DFT results

A sheet of BiSbTe3 [R3m] (1 layer) was studied in optB86b-vdW, where its ionization energy equals 5.28 eV. Within SCAN, a (111) film of ZrIr3 (about 9 Å thick, with Cd for the outermost Ir) is found to have a density of states within about 0.2 eV of the Fermi level of 0.443 states/eV per atom. Within PBE, Cd at the Ag position (Cd(Ag)) (site 3 of 3) in dyscrasite (Ag₃Sb) [Pmm2, No. 25] (doped with 4.17% cadmium) is found to have a lattice constant a of 3.258 Å, a lattice constant b of 4.766 Å, a lattice constant c of 5.234 Å, a mean distance from the doped site to its 12 nearest neighbours of 3.093 Å and a change in volume per atom of 0.813 %. Within r2SCAN, intermetallic PdSn₄ [Ccce, No. 68] is found to have a density of states within about 0.2 eV of the Fermi level of 0.327 states/eV per atom. Within r2SCAN, Nb4W2TaMo3 [Amm2] is found to have a mean distance from Ta to its 8 nearest neighbours of 2.803 Å. Within optB88-vdW, Cd₂SO [P-4m2, No. 115] (remark: doubtful: it includes the strain energy of another functional's geometry) is found to have an energy of mixing from CdO and CdS in the F-43m structure of 53.42 meV/atom. Hg₃Zn₃TeSe₅ [P31m, No. 157] was studied in PET-MAD-S 1.6 (machine-learned potential), where its bulk modulus equals 50 GPa. The (10-10) surface of TiCoSi [P-62m] (5.2 Å film) was studied in LDA, where its work function equals 3.85 eV. A neutral Mg vacancy (V(Mg)) in MgCd₃Se₂Te₂ [Pm, No. 6] (32-atom supercell, referenced to the pure elements) was studied in PET-OMAD-S+D3(BJ) (machine-learned potential), where its formation energy equals 3.16 eV. intermetallic Ta₃Nb [Fm-3m, No. 225] was studied in r2SCAN, where its density of states within about 0.4 eV of the Fermi level equals 1.271 states/eV per atom, its shear modulus (Hill average) equals 57.42 GPa, its Young's modulus (Hill average) equals 156.9 GPa, its highest zone-centre vibration of the computed cell equals 187.3 cm⁻¹ and its energy of mixing from Nb and Ta in the Im-3m structure equals 4.777 meV/atom. Within r2SCAN, Li₂GeO₃ (1 0 0) [Cmc2₁, No. 36] (14.5 Å slab) is found to have a surface energy of 0.66 J/m2. Within PBEsol, Ta at the Ti position (Ta(Ti)) in SrTiO₃ (strontium titanium oxide) [P4/mmm, No. 123] (doped at 1 in 8, biaxially strained by -0.75% in the (001) plane) is found to have a lattice constant a of 3.867 Å, a lattice constant c of 3.943 Å, a mean distance from the doped site to its 6 nearest neighbours of 1.961 Å and a change in volume per atom of 0.740 %. Na₂AuSb (sodium gold antimonide) [Cmcm, No. 63] was studied in PET-OMat-S (machine-learned potential), where its volume equals 26.4 Å³/atom. As measured, it has a volume of 25.62 Å³/atom (diffraction). Within HSE06@PBE, a neutral Se vacancy (site 6 of 6) in WMoSe3Te [P3m1] (36-atom cell) is found to have a calculated widest gap near the Fermi level of 0.825 eV and a calculated gap between filled and empty levels of 0.825 eV. Nb at the Sn position (Nb(Sn)) (site 1 of 2) in Sn₃GeO₈ [Cmmm, No. 65] (substituted fraction x = 1/6) was studied in PBEsol (remark: doubtful: the moment doesn't fit the electron count, so bands are partly filled on this k-mesh), where its net spin moment of the cell equals 0.645 μB and its largest spin moment on one atom equals 0.391 μB. In at the Ge position (In(Ge)) (7-fold site) in NaGe₅ (sodium germanide) [P-42₁m, No. 113] (doped with 5% indium) was studied in PBEsol (remark: doubtful), where its density of states within about 0.4 eV of the Fermi level equals 0.201 states/eV per atom. Within r2SCAN, the (010) surface of WMoGeSi3 [Amm2] (6.9 Å film) is found to have a surface energy of 2.21 J/m2. Ta₂O₅ (tantalum oxide) [Cmmm, No. 65] was studied in PBE, where its formation energy equals -2.84 eV/atom. Measurements on Ta2O5 (β, orthorhombic) find a formation enthalpy of -2047.3 kJ/mol. Within PBEsol, the (110) surface of Li2AgCd [F-43m] (11.4 Å film) is found to have a mean distance to the nearest neighbour of 2.735 Å, a distance between the film's outermost nuclei of 9.193 Å and a shortest distance between two atoms of 2.687 Å. Within revPBE+U, C at the N position (C(N)) (next to 3 Ti and 3 W) in Ti₂TaWN₄ (titanium tantalum tungsten nitride) [P3m1, No. 156] (substituted fraction x = 1/16) is found to have a density of states within about 0.4 eV of the Fermi level of 0.418 states/eV per atom. ZrGeO4 [I41/a] was studied in PBEsol (remark: doubtful), where its formation energy equals -2.65 eV/atom. zinc blende HgSe [F-43m, No. 216] was studied in LDA, where its highest zone-centre vibration of the computed cell equals 176.3 cm⁻¹. Within PBEsol+D3(BJ), CsRbSnBr₃I₃ [C2, No. 5] (remark: doubtful: it includes the strain energy of another functional's geometry) is found to have a formation energy of -1.43 eV/atom. Within PET-OMAD-S+D3(BJ) (machine-learned potential), Janus SnSSe [P3m1] is found to have a volume of 22.3 Å³/atom. TiNb5Cr2C4 [Pm] was studied in PBEsol, where its mean distance from Cr to its 3 nearest neighbours equals 1.987 Å. cubic BP (1 1 0) (11.2 Å slab) was studied in PBEsol, where its ionization energy equals 5.54 eV. Within PET-OMAD-S (machine-learned potential), a neutral S vacancy (V(S)) (site 3 of 5) in Cd₄HgS₅ (cadmium mercury sulfide) [Cm, No. 8] (30-atom supercell, referenced to the pure elements) is found to have a formation energy of 2.10 eV. BaSrZr2O6 [Cmmm] was studied in PBE, where its mean electron effective mass equals 0.53 m_e. Tl₃AsSeS₂ [Cm, No. 8] was studied in r2SCAN, where its density equals 6.904 g/cm³, its mean distance to the nearest neighbour equals 2.609 Å, its lattice constant a equals 7.209 Å, its lattice constant b equals 10.28 Å, its lattice constant c equals 6.085 Å and its β of the conventional cell equals 117.5 °. Zn at the In position (Zn(In)) in InAlSb₂ (indium aluminum antimonide) [P3m1, No. 156] (doped with 25% zinc) was studied in r2SCAN, where its calculated widest gap near the Fermi level equals 0.783 eV and its calculated gap between filled and empty levels equals 0.000 eV. A neutral Be vacancy in KBe2BO3F2 [R32] (36-atom cell) was studied in mBJ, where its calculated widest gap near the Fermi level equals 5.065 eV and its calculated gap between filled and empty levels equals 4.130 eV. Experimentally, undoped KBe2BO3F2 (R32) has an optical gap of 8.43 eV (UV absorption edge). Within PET-OMAD-S (machine-learned potential), intermetallic CdIn [P4/nmm, No. 129] is found to have a volume of 23.3 Å³/atom.